Computed values

Calculations on Mg₂Cd₂ZnTe₅ [R3m] with DFT-HSE06 yield a volume of 33.4 Å³/atom.
With HSE06+D3(BJ), we obtain for AuRhF₄ [Cmmm] a volume of 15.5 Å³/atom.
Calculations on In₂GaAlP₃As [Cm] with OFR2 yield a volume of 23.3 Å³/atom.
With DFT-HSE06, we obtain for Ti2N2O [C2/m] a volume of 10.8 Å³/atom.
With r²SCAN+D4, we obtain for Mg₂CdZn₃Te₆ [P3m1] a volume of 30.9 Å³/atom.
Calculations on SrCdS₂O₈ [R3̄] with r²SCAN-L yield a volume of 12.6 Å³/atom.
With OFR2, we obtain for MgZnTe₂ [Pmc2₁] (-2.4% biaxial strain in the (100) plane) a volume of 29.6 Å³/atom.
With DFT-PBEsol, we obtain for Ca₃MgCdAl [I4/mmm] a volume of 27.0 Å³/atom.
Calculations on Th₂NAsO [P3m1] (+1.5% biaxial strain in the (0001) plane) with PET-MAD-S 1.6 (machine-learned potential) yield a volume of 20.1 Å³/atom.
Measurements on unstrained NiSi (Pnma) find a volume of 12.09 Å³/atom (diffraction). With DFT-PBEsol, we obtain for B20 NiSi [P213] (-2% biaxial strain in the (001) plane) a volume of 11.1 Å³/atom.
With DFT (LDA), we obtain for Al4NSb3 [I-42m] a volume of 22.1 Å³/atom.
Calculations on ScZrN₂ [P4/mmm] with DFT-PBEsol yield a volume of 11.4 Å³/atom.
Calculations on Y₃PdZn₂ [P3̄m1] with DFT-r2SCAN yield a volume of 22.2 Å³/atom.
Measurements on unstrained Fe3Pt (Pm-3m) find a volume of 12.97 Å³/atom (diffraction). With MEAM (force field), we obtain for L12 Fe₃Pt (+2.4% biaxial strain in the (110) plane) a volume of 13.0 Å³/atom.
With DFT-PBEsol, we obtain for KHF [C2/m] a volume of 17.1 Å³/atom.
With r²SCAN-L, we obtain for HfRhCuSn [F4̄3m] a volume of 16.7 Å³/atom.
With DFT (LDA), we obtain for InAl₂As₂Sb [Pm] a volume of 25.8 Å³/atom.
In the lab, unstrained TiIr3 (Pm-3m) shows a volume of 14.36 Å³/atom (diffraction). Calculations on Cu3Au-type TiIr₃ (+1% biaxial strain in the (001) plane) with DFT (LDA) yield a volume of 14.0 Å³/atom.
With DFT-PBEsol, we obtain for Ba₂MgIn₃ [Cm] a volume of 31.6 Å³/atom.
Calculations on Al6P3As2Sb [P-4m2] with PET-MAD-S 1.6 (machine-learned potential) yield a volume of 22.7 Å³/atom.
With DFT (LDA), we obtain for V₄CrFe [P4/mmm] a volume of 11.7 Å³/atom.
Calculations on VTa₂NbC₄ [Pmmm] with SG4 yield a volume of 10.5 Å³/atom.
In the lab, Na2H6PtO6 (P-3) shows a volume of 9.33 Å³/atom (diffraction). With rVV10, we obtain for Na₂H₆PtO₆ [P3̄] a volume of 9.0 Å³/atom.
Calculations on FePdPt₂ [P4/mmm] (+1.5% uniaxial strain along [110]) with DFT-HSE06 yield a volume of 14.7 Å³/atom.
With CHGNet 0.3.0 (machine-learned potential), we obtain for W8Hg [I4/mmm] (+1.2% uniaxial strain along [001]) a volume of 16.5 Å³/atom.
Calculations on Zr₄B₂TeSe [P6̄m2] with TPSS yield a volume of 18.3 Å³/atom.
With PET-OMat-S (machine-learned potential), we obtain for Al₄P₃As [P4̄m2] (-0.8% uniaxial strain along [100]) a volume of 21.4 Å³/atom.
Calculations on CaIn2O4 [P21/m] with SevenNet-0+D3(BJ) (machine-learned potential) yield a volume of 14.3 Å³/atom.
Calculations on SrAl₂C₂ [P3̄m1] (+2.4% biaxial strain in the (0001) plane) with DFT (LDA) yield a volume of 14.2 Å³/atom.
Calculations on Ba₂Au₃Ga [Pmm2] with DFT-r2SCAN yield a volume of 28.2 Å³/atom.
Calculations on Hf₃Si₅ [P6̄2m] with DFT-PBEsol yield a volume of 16.0 Å³/atom.
Calculations on Hg₂Br₃I [Cm] with DFT (LDA) yield a volume of 30.1 Å³/atom.